Calculated properties

Compound  Symmetry  System  measured  Functional  Result
WMo3Te8  Imm2, #44  -0.8% uniaxial strain parallel to [100]  -  r2SCAN+rVV10  a-axis length 3.518 angstrom; b lattice parameter 28.46 angstrom; unit-cell parameter c 6.154 angstrom; crystal density 8.045 g/cm3; mean nearest-neighbor separation 2.720 angstrom; minimum first-shell distance around W 2.722 angstrom
Al2GaP3  P3m1, #156  +0.8% uniaxial strain parallel to [0001]  -  r2SCAN  a-axis length 3.859 angstrom; unit-cell parameter c 9.539 angstrom; crystal density 2.924 g/cm3; mean nearest-neighbor separation 2.368 angstrom; minimum first-shell distance around P 2.366 angstrom; first-shell P bond distance (max.) 2.382 angstrom
Ni9PtFe2  Cmmm, #65  +1.5% uniaxial strain parallel to [001]  -  PBEsol  a-axis length 4.976 angstrom; b lattice parameter 14.92 angstrom; unit-cell parameter c 3.560 angstrom; crystal density 10.49 g/cm3; mean nearest-neighbor separation 2.436 angstrom; minimum first-shell distance around Pt 2.488 angstrom
Ga2MoTi3  Cmmm, #65  -  -  r2SCAN  a-axis length 4.290 angstrom; b lattice parameter 12.94 angstrom; unit-cell parameter c 3.370 angstrom; crystal density 6.728 g/cm3; mean nearest-neighbor separation 2.688 angstrom
Si4Ge3Sn  Amm2, #38  at 1 GPa  -  r2SCAN  a-axis length 3.981 angstrom; b lattice parameter 7.996 angstrom; unit-cell parameter c 11.29 angstrom; crystal density 4.148 g/cm3; mean nearest-neighbor separation 2.415 angstrom
Fe5Ge  P-3m1  -1% biaxial strain in the (11-20) plane  -  PBEsol  a-axis length 3.954 angstrom; unit-cell parameter c 4.829 angstrom; crystal density 8.863 g/cm3; mean nearest-neighbor separation 2.387 angstrom; minimum first-shell distance around Fe 2.374 angstrom; first-shell Fe bond distance (max.) 2.856 angstrom
TaAg8  I4/mmm  at 6 GPa  -  r2SCAN  a-axis length 10.24 angstrom; unit-cell parameter c 2.865 angstrom; crystal density 11.53 g/cm3; mean nearest-neighbor separation 2.796 angstrom; minimum first-shell distance around Ag 2.779 angstrom; first-shell Ag bond distance (max.) 2.865 angstrom
C5H4N2O3S2  P-1  at 1.5 GPa  C5H4N2O3S2 (P-1): a = 5.833, b = 7.459, c = 9.197 Å (293 K, X-ray diffraction, on the paper's own axes)  r2SCAN+D3(BJ)  a-axis length 5.655 angstrom; b lattice parameter 7.212 angstrom; unit-cell parameter c 8.691 angstrom; crystal density 2.102 g/cm3; mean nearest-neighbor separation 1.232 angstrom; minimum first-shell distance around S 1.729 angstrom